formula & space group & system & method & remark & result & measured \\
\hline
TiCo$_2$PtSi$_5$ & P3m1 & - & DFT-r2SCAN & - & density ρ 6.573 g/cc; average nearest-neighbor distance ⟨d$_{NN}$⟩ 2.324 Å; lattice parameter a 3.836 Å; unit cell dimension c 9.934 Å; average distance from the Pt site to its 8 nearest neighbors 2.510 Å & - \\
WRu6 & Immm & - & mBEEF & - & D(E) averaged from about 0.2 eV below to about 0.2 eV above E$_F$ 0.953 states/eV per atom & - \\
K$_2$TaAlO$_6$ & P4/mmm & P4/mmm order with 67% unlike pairs & DFT-PBEsol & - & cell volume per atom 12.0 Å³/atom & - \\
antiferroelectric KCN & - & - & DFT-HSE06 & - & calculated lowest direct band-gap energy E$_{dir}$ 7.199 eV; G$_H$ 5.98 GPa; E$_{VRH}$ 15.95 GPa; ν$_{VRH}$ 0.334; longitudinal wave speed c$_L$ in a polycrystal 3.924 km/s; transverse wave speed c$_T$ in a polycrystalline solid 1.959 km/s & - \\
Ru$_2$RhNi$_2$Ga$_5$ & R-3m & +1% uniaxial strain along [0001] & DFT-r2SCAN & - & cell volume per atom 13.0 Å³/atom & - \\
PtCu$_5$Al & R3m & - & DFT-HSE06 & - & formation energy from the elements -0.09 eV atom⁻¹ & - \\
CN2OTe2 & P212121 & - & rev-vdW-DF2 & - & strong-absorption onset (α = 10 μm⁻¹) 1.178 eV; optical reflectivity at a wavelength of 589 nm 11.39 %; index of refraction at 589 nm 1.665; k (589 nm) 0.643; index of refraction at 193 nm 1.905; k (193 nm) 1.363 & - \\
TaMnPd$_6$ & P4/mmm & at 15 GPa & DFT-PBEsol & - & volume strain ε$_V$ -6.078 % & - \\
Zn2Pt3 & R-3m & - & DFT-PBEsol & - & cell volume per atom 14.5 Å³/atom & - \\
MgZr$_2$Mo & P4/mmm & +2.25% uniaxial strain along [001] & DFT-PBEsol & - & D(E) averaged from about 0.2 eV below to about 0.2 eV above E$_F$ 0.994 states/eV per atom; average Fermi velocity 3.063 10⁵ m/s; E(ε) − E(0) 1.538 meV/atom; uniaxial stress (tension positive) 1.000 GPa & - \\
RhCo & Pm-3m & - & WC & - & net spin moment 1.49 μB per atom & - \\
ScInTe$_2$ & R-3m & - & HISS & - & minimum optical phonon frequency ω$_{min}$ at the Γ point (imaginary modes negative) 46.90 1/cm & - \\
CaBi$_3$Fe$_3$TiO$_{12}$ & R3 & on the lattice of SrBi3Fe3TiO12 & DFT-r2SCAN & - & largest local magnetic moment (spin contribution) 4.022 μB & - \\
TiFePt$_2$ & I4/mmm & - & DFT-r2SCAN & - & D(E) averaged from about 0.2 eV below to about 0.2 eV above E$_F$ 0.509 states/eV per atom; average Fermi velocity 4.697 10⁵ m/s; degree of spin polarisation around E$_F$ -21.05 %; G$_H$ 107.7 GPa; E$_{VRH}$ 277.6 GPa; C$_{11}$ 302.7 GPa & - \\
W$_5$AlN$_6$ & P3m1 & - & DFT-HSE06 & - & formation energy from the elements -0.17 eV atom⁻¹ & - \\
CoAl2SO8 & Cmmm & +0.8% biaxial strain in the (001) plane & r2SCAN-L & - & largest local magnetic moment (spin contribution) 0.669 μB & - \\
KGaBr$_6$ & P1 & on the lattice of RbGaBr6 & DFT-PBEsol & - & G$_H$ 1.63 GPa; E$_{VRH}$ 4.30 GPa; ν$_{VRH}$ 0.319; longitudinal wave speed c$_L$ in a polycrystal 1.377 km/s; transverse wave speed c$_T$ in a polycrystalline solid 0.711 km/s & - \\
Zr$_3$IrPdIn$_3$ & P-6 & - & SevenNet-l3i5 (machine-learned potential) & - & C$_{44}$ 26.33 GPa; ν$_{VRH}$ 0.389; longitudinal wave speed c$_L$ in a polycrystal 4.044 km/s; transverse wave speed c$_T$ in a polycrystalline solid 1.724 km/s; Debye temperature (elastic) 210.5 K & - \\
Sc8ZrP6 & R-3 & at 1.5 GPa & DFT-PBEsol & - & cell volume per atom 19.4 Å³/atom & - \\
ZrMnIr & Imma & +0.75% biaxial strain in the (001) plane & DFT-PBEsol & - & d$_{max}$ from Ir to its first coordination shell 3.012 Å; strain perpendicular to the (001) plane -0.662 % & - \\
6H-SiC & P63mc & - & PET-OMAD-S (machine-learned potential) & - & cell volume per atom 10.3 Å³/atom & volume = 10.36 Å³/atom (6-layer polytype, diffraction) \\
C18H12N4 & P-1 & at 2 GPa & HSE06+D3 & - & d$_{max}$ from H to its first coordination shell 1.091 Å; volume strain ε$_V$ -12.28 % & - \\
Y$_6$AsS$_4$ & Cmcm & - & DFT-HSE06 & - & calculated band gap 0.00 eV & - \\
Zn4AlGaO7 & P63/mmc & +3% biaxial strain in the (0001) plane, other dimensions held & DFT-r2SCAN & - & average nearest-neighbor distance ⟨d$_{NN}$⟩ 1.988 Å; shortest Zn–neighbor distance in the first coordination shell 1.998 Å; d$_{max}$ from Zn to its first coordination shell 2.004 Å & - \\
Ru$_2$Cu$_3$PtAl$_6$ & P4/mmm & - & DFT-r2SCAN & - & compression modulus 169 GPa & - \\
Ge2Si5C & P3m1 & - & MACE-MPA-0 (machine-learned potential) & - & cell volume per atom 18.5 Å³/atom & - \\
MnGeO$_3$ & R32 & - & DFT-HSE06 & not the ground state & net spin moment 1.00 μB per atom & - \\
Co$_2$Ru$_4$Ni$_6$Cu$_3$ & C2/m & - & HSE12 & - & D(E) averaged from about 0.4 eV below to about 0.4 eV above E$_F$ 0.346 states/eV per atom; degree of spin polarisation around E$_F$ 2.97 %; largest local magnetic moment (spin contribution) 2.432 μB & - \\
MgBe$_2$Zn$_3$Te$_6$ & P3m1 & - & HLE16 & - & electron band mass 0.21 m₀ & - \\
1T''-VTe2 & C2/m & +3.6% shear strain between [100] and [010] & DFT (LDA) & - & D(E) averaged from about 0.2 eV below to about 0.2 eV above E$_F$ 0.605 states/eV per atom & - \\
CaPdCl$_6$ & R-3m & on the lattice of SrPdCl6 & TPSS & - & calculated lowest direct band-gap energy E$_{dir}$ 0.793 eV & - \\
TiMo$_3$Si$_2$C$_6$ & P3m1 & - & DFT-r2SCAN & - & formation energy from the elements 0.13 eV atom⁻¹ & - \\